Within r2SCAN+rVV10, against HSE06's band edges, a Fe dopant on a Sn site in ordered MgSnAs0.5P1.5 in C2 is found to have a defect's donor level, below the conduction-band bottom of 1.55 eV, a defect's acceptor level, above the valence-band top of 0.37 eV and a defect's deepest level, from the nearer band edge of 0.37 eV.
Within optB86b-vdW, Ca1 Sb4 Te7 in P-3m1 is found to have a net magnetic moment of 0.00 μB/atom.
Within the study of a defect (r2SCAN, against HSE06's band edges), a Zn dopant on a Ga site in Ag1 Cd1 Ga1 Te3 in I-42d is found to have a defect's formation energy in mid-gap, under the growth that favours it of 0.08 eV.
Ba2 Mn1 O6 Ru1 in C2/m was studied in r2SCAN, where its density equals 6.59 g/cm³, its energy above competing phases equals 29 meV/atom and its cohesive energy equals 5.37 eV/atom.
The (10-10) surface of Cr1 Ni3 Sb4 in P-3m1 was studied in r2SCAN (remark: on (10−10), next to Cr and Ni), where its energy of H2's fragments side by side in r2SCAN equals 0.13 eV.
L21 Cu2TiAl was studied in r2SCAN, where its volume equals 13.4 Å³/atom. Experimentally, it has a volume of 13.66 Å³/atom (diffraction).
La1 O6 Rb3 Sb2 in P-3m1 was studied in r2SCAN, where its volume equals 21.4 Å³/atom.
The (010) surface of ordered Sn0.125Ge0.875O2 in Pmmm was studied in r2SCAN, where its surface energy equals 1.26 J/m2.
Within r2SCAN, Au4 Cu1 Ga1 in Cmmm is found to have a density of 15.81 g/cm³, an energy above competing phases of 22 meV/atom, a cohesive energy of 3.46 eV/atom and a states at Fermi level of 0.30 per eV per atom.
Within r2SCAN, the (100) surface of Sc3Ge2 in P4/mbm is found to have a surface energy of 1.39 J/m2.
Cu1 Ir1 Zr4 in I422 was studied in r2SCAN, where its density equals 8.82 g/cm³, its energy above competing phases equals 20 meV/atom, its cohesive energy equals 6.06 eV/atom and its states at Fermi level equals 1.04 per eV per atom.
The (111) surface of Mo1 V1 in Cmmm was studied in r2SCAN, where its surface energy equals 2.88 J/m2.
Within r2SCAN+rVV10, sodalite-type Ca4Al6O13 is found to have a shear modulus of 34 GPa and a Young's modulus of 93 GPa.
ordered ZnSe0.75S0.25 in P-43m was studied in r2SCAN+rVV10, where its density equals 5.09 g/cm³, its energy above competing phases equals 7 meV/atom and its cohesive energy equals 3.10 eV/atom.
Fe4Ir in I4/m was studied in r2SCAN, where its density equals 11.09 g/cm³, its energy above competing phases equals 5 meV/atom, its cohesive energy equals 5.29 eV/atom and its states at Fermi level equals 0.43 per eV per atom.
ZnGeF6 in Fm-3m was studied in r2SCAN, where its calculated least direct gap equals 5.18 eV.